{"formula": "realgar (As4S4)", "sg": "P21/c", "measured": "band gap 2.4 eV (single crystal, photoconductivity threshold)", "xc": "HSE", "calculated direct band gap [eV]": 2.55, "calculated fundamental gap including spin–orbit effects [eV]": 2.53}
{"formula": "Tm15Co16Ni17", "sg": "F-43m, #216", "xc": "r²SCAN", "density ρ [g/cm^3]": 10.67, "energy relative to competing phases [meV/atom]": 31, "DOS at EF [per eV per atom]": 0.63}
{"formula": "Y4TiGe3O14", "sg": "R-3m, #166", "xc": "r²SCAN", "density ρ [g/cm^3]": 5.68, "energy relative to competing phases [meV/atom]": 2, "atomisation energy per atom [eV per atom]": 6.35}
{"formula": "CaHgSn2(SO4)6", "sg": "R3, #146", "xc": "r2SCANh", "calculated Eg [eV]": 4.37}
{"formula": "Sr2RuMoO8", "sg": "I-4, #82", "xc": "r²SCAN", "ΔEf [eV per atom]": -2.29}
{"formula": "Ba3PbBi4O12", "sg": "P1, #1", "case": "element: O, temperature: 1200, vacancies: 2", "xc": "PET-MAD corrected by r2SCAN, by classical dynamics", "log₁₀ D*(O) (value or upper bound, 1200 K, 2% O vacancies, MD with a DFT-corrected MLIP) [cm²/s]": -6.16, "log O-ion conductivity (or upper bound) at 1200 K with 2% O vacancies [log₁₀ of S/cm]": -0.70, "Arrhenius activation energy of oxygen diffusivity with 2% of oxygen sites unoccupied from MD simulations using a DFT-corrected machine-learning potential [eV]": 0.39}
{"formula": "VOs", "sg": "Pm-3m", "xc": "r²SCAN", "ΔEf [eV per atom]": -0.32}
{"formula": "Cu2MoTe4", "sg": "I-42m", "xc": "r2SCAN+rVV10", "density ρ [g/cm^3]": 6.31, "energy relative to competing phases [meV/atom]": 53, "atomisation energy per atom [eV per atom]": 3.59}
{"formula": "BaPtSn2", "sg": "Cmcm", "case": "neutral Ba vacancy, Ba-rich", "xc": "r²SCAN", "E_form [eV]": 2.76}
{"formula": "WPt3", "sg": "P-3m1, #164", "case": "(0001) surface plane", "xc": "RPBE", "remark": "on (0001), next to Pt", "Ea(H2O(g) dissociative adsorption, RPBE) [eV]": 1.38, "transition-state energy ETS for dissociative adsorption of H2O with the RPBE functional [eV]": 1.38, "RPBE energy of H2O fragments coadsorbed on neighboring sites [eV]": 1.04}
{"formula": "Zr2RhB5", "sg": "R-3m, #166", "xc": "r²SCAN", "density ρ [g/cm^3]": 6.86, "energy relative to competing phases [meV/atom]": 90, "atomisation energy per atom [eV per atom]": 6.79, "DOS at EF [per eV per atom]": 0.21}
{"formula": "CsTl2Bi2Ta3O12", "sg": "R-3m, #166", "case": "(0001) surface plane", "xc": "r²SCAN", "ionization potential (IP) [eV]": 4.42}
{"formula": "MgAuScO3", "sg": "P21/m, #11", "xc": "r²SCAN", "net spin moment [μB per atom]": 0.00}
{"formula": "CsNi4As2", "sg": "Cmmm, #65", "xc": "r²SCAN", "remark": "the magnetic order is undecided", "net spin moment [μB per atom]": 0.00}
{"formula": "AgBi5Ta4O18", "sg": "Pmc21, #26", "xc": "HSE", "ΔEf [eV per atom]": -2.01}
{"formula": "RbK3Li12Nb16O32", "sg": "P-3m1", "xc": "r²SCAN", "V/N [Å³ per atom]": 10.3}
{"formula": "Ti6Ru7Al", "sg": "R-3", "case": "(21-34) surface", "xc": "r²SCAN", "workfunction [eV]": 3.86}
{"formula": "GdZr6TaO16", "sg": "P1, #1", "xc": "r²SCAN", "density ρ [g/cm^3]": 6.69, "energy relative to competing phases [meV/atom]": 41, "atomisation energy per atom [eV per atom]": 7.46}
{"formula": "La2Ru3Os", "sg": "R-3m, #166", "xc": "r²SCAN", "G [GPa]": 33, "Young's modulus [GPa]": 92}
{"formula": "RbSr2IO6", "sg": "R-3", "xc": "r²SCAN", "G [GPa]": 25, "Young's modulus [GPa]": 65}
{"formula": "NaSr2Co8Al6Si2", "sg": "P4/mmm, #123", "xc": "r²SCAN", "average surface energy of the equilibrium crystal shape [J/m^2]": 0.58, "fraction of the Wulff shape covered by the predominant {hkl} family [%]": 76, "flatness of the Wulff polyhedron": 5.85, "elongation of the crystal's equilibrium form": 1, "formation energy of a 5 nm nanoparticle [eV per atom]": -0.323}
{"formula": "K2NaTlSn2O6", "sg": "Cm, #8", "xc": "r²SCAN", "calculated Eg [eV]": 2.83}
{"formula": "rhombohedral Cr2S3", "sg": "R-3", "measured": "ordered moment 1.36 μB (β, for Cr, 4.2 K, Cr II site)", "xc": "r²SCAN", "remark": "the magnetic order is undecided", "maximum on-site magnetic moment [μ_B]": 2.65, "saturation magnetisation μ_0M_s [T]": 0.00, "E(lowest non-FM order) − E(FM) [meV per magnetic atom]": -18.7}
{"formula": "PoO(TeO3)", "sg": "Pca21, #29", "case": "carriers: electrons", "xc": "HSE06 with spin-orbit coupling where it matters, over all directions", "effective mass of electrons [m_e]": 0.57}